Simulation summary

Crystal, Symmetry, expt., Method, Volume [Å3/atom]
Sr3In2P4 (strontium indium phosphide), "Pnnm, #58", -, r2SCAN, 27
C10N2SeF6, P21, -, r2SCAN+rVV10, 12
Ca3Mn2O7 (calcium manganese oxide), "Cmc21, #36", "volume 11.10 Å³/atom (298 K, diffraction)", r2SCAN+U, 11
Cu2ZnSnTe3S, Cm, -, r2SCAN+rVV10, 26
Sc2BiSe, P63/mmc, -, r2SCAN, 24
SrCu2Sb2, P4/nmm, -, r2SCAN+rVV10, 22
Y6RuO12 (yttrium ruthenium oxide), "R-3, #148", -, r2SCAN, 13
SrO2 (strontium oxide), "Immm, #71", SrO2 (I4/mmm): volume 13.76 Å³/atom (diffraction), r2SCAN, 15
Ca2Hf3O8 (calcium hafnium oxide), "C2/m, #12", -, PBE0, 14
In4GeSe8, "R3m, #160", -, HSEsol, 26
intermetallic TaNb2In, "Cmmm, #65", -, r2SCAN, 19
Cd3MnTe4 (cadmium manganese telluride), "Pmm2, #25", -, r2SCAN+rVV10, 34
monoclinic Lu2O3, "C2/m, #12", Lu2O3 (I213): volume 14.02 Å³/atom (diffraction), HSE06, 13
MgZn2Te3 (magnesium zinc telluride), "Cc, #9", -, HSE06, 31
Cu4TiTe4, P-43m, -, r2SCAN, 24
Rb2Mn3O4, Ibam, -, r2SCAN, 16
Sr3BO3P, "P63/mmc, #194", volume 19.02 Å³/atom (diffraction), r2SCAN+rVV10, 19
intermetallic Mn2Ir, "Cmcm, #63", -, r2SCAN, 14
intermetallic La3Co2Sn7, "Cmmm, #65", volume 24.28 Å³/atom (diffraction), r2SCAN+rVV10, 24
spinel Cu2GeO4, -, -, r2SCAN+U, 11
ordered CdSn0.5Ge0.5P2, "I-4, #82", -, HSEsol, 23
YbZn2Sb2 (ytterbium zinc antimonide), "P-3m1, #164", -, r2SCAN, 25
Na2CuGaO4 (sodium copper gallium oxide), "P2/m, #10", -, r2SCAN+U, 10
α-GaO(OH), Pnma, "volume 8.21 Å³/atom (303 K, diffraction)", HSE06, 8